When GeMg<sub>4</sub>O<sub>8</sub>Si (F-43m, no. 216) is calculated with PBE0-1/3, the calculated band gap E<sub>g</sub> is 7.56 eV.

We ran DFT (PBEsol) on AlIn<sub>3</sub>NSb<sub>3</sub> (Amm2, no. 38) (remark: without LO-TO splitting) and found that its ω<sub>max</sub>(Γ) is 441 cm-1.

We ran B3LYP on LiS<sub>2</sub>Tl (P-4m2, no. 115) and found that its calculated E<sub>g</sub> (direct) is 2.127 eV.

We ran SevenNet-l3i5+D3(BJ) (machine-learned potential) on AsKOSr<sub>2</sub> (P4/mmm, no. 123) and found that its C<sub>44</sub> is 17.77 GPa, its Voigt-Reuss-Hill Poisson ratio ν<sub>VRH</sub> is 0.253, its speed of sound (longitudinal, polycrystalline) is 4.486 km/s, its polycrystalline shear wave velocity is 2.581 km/s and its Debye temperature Θ<sub>D</sub> from the average sound velocity is 292.4 K.

When InGaAlAs3 (P3m1) (+1.5% uniaxial strain along [0001]) is calculated with r²SCAN+D3(BJ), the strain-induced change in total energy is 2.104 meV atom⁻¹ and the axial stress under uniaxial loading (tensile positive) is 1.914 GPa.

When PtS2 (Fd-3m) is calculated with DFT (PBEsol) (remark: doubtful), the directionally averaged lattice thermal conductivity κ<sub>L</sub> at 300 K is 43.59 W m⁻¹ K⁻¹ and the average κ<sub>L</sub> at 300 K (isotopically pure) is 44.49 W m⁻¹ K⁻¹. Measurements on PtS2 (P-3m1) find a thermal conductivity of 85.6 W/(m K) (film, 4 nm, in the basal plane, 295 K, optothermal Raman).

We ran HSE06+D3(BJ) on AlTe (P6<sub>3</sub>/mmc, no. 194) and found that its average DOS within approximately ±0.2 eV of the Fermi level is 0.225 states/eV per atom and its average Fermi velocity is 10.96 10⁵ m/s.

We ran TM on IrRu<sub>2</sub>Si<sub>3</sub> (P4/mmm, no. 123) and found that its average DOS within approximately ±0.2 eV of the Fermi level is 0.495 states/eV per atom.

When Cu<sub>2</sub>HfIr (P4/mmm, no. 123) is calculated with DFT (r2SCAN), the calculated density is 14.25 g/cm^3, the average nearest-neighbor distance ⟨d<sub>NN</sub>⟩ is 2.691 Å, the lattice parameter along the a axis is 3.806 Å, the length of lattice vector c is 4.003 Å and the average nearest-neighbor distance at the 12-coordinate Cu site is 2.738 Å.

We ran MACE-MPA-0+D3(BJ) (machine-learned potential) on BaS<sub>3</sub> (P-42<sub>1</sub>m, no. 113) and found that its cell volume per atom is 25.2 Å3/atom. In experiments on BaS3 (P21212), the volume is 24.16 Å³/atom (diffraction).

When SiTiV (I4/mmm, no. 139) is calculated with MACE-MPA-0 (machine-learned potential) (remark: without LO-TO splitting), the ω<sub>max</sub>(Γ) is 372 cm-1.

When KNa2BiO4 (I-42m) is calculated with HLE17, the calculated E<sub>g</sub> (direct) is 2.182 eV.

When CoPt<sub>5</sub> (P-62m, no. 189) is calculated with SevenNet-0 (machine-learned potential), the E<sub>form</sub> is -0.01 eV atom⁻¹.

We ran DFT (PBEsol) on Bi<sub>3</sub>SbSc<sub>6</sub>Te<sub>2</sub> (C2, no. 5) (remark: doubtful: it relaxed to a cell whose proportions differ from the given one's by over 8%) and found that its cell volume per atom is 25.3 Å3/atom.

When 10H-SZn (ε<sub>biax</sub> = +1.5% in the (11-20) plane, all other strains zero) is calculated with DFT (r2SCAN), the static dielectric constant ε<sub>0</sub> is 8.9. In the lab, unstrained SZn (phase not stated) shows a static permittivity of 8.32.

We ran DFT (r2SCAN) on Li2Ba2ZrS5 (C2/m) (-1% biaxial strain in the (001) plane) and found that its strain-induced change in total energy is 1.542 meV atom⁻¹ and its direction-averaged in-plane stress σ<sub>ip</sub> (positive for tension) is -1.066 GPa.